Computed values

BaCaHfZrO6 (space group Pmmm), P = 3 GPa | GGA-PBEsol | lattice constant a 4.100 Å | lattice constant b 5.804 Å | lattice constant c 5.809 Å | density 6.524 g/cm³ | mean distance to the nearest neighbour 2.214 Å | shortest distance from Hf to its first shell of neighbours 2.043 Å
Ti-Sn compound TiSn (space group P63/mmc) | SCAN | density of states within about 0.2 eV of the Fermi level 0.382 states/eV per atom | mean Fermi velocity 2.637 10⁵ m/s
Bi (space group P4/nmm), at 1.5 GPa | MACE-MPA-0 (machine-learned potential) | volume 33.5 Å³ per atom [experimental value: Bi (R-3m) at ambient pressure: volume = 35.39 Å³/atom (diffraction)]
Zr10Al3Sb3 (zirconium aluminum antimonide) (space group P-62m) | GGA-PBEsol | density of states within about 0.4 eV of the Fermi level 0.656 states/eV per atom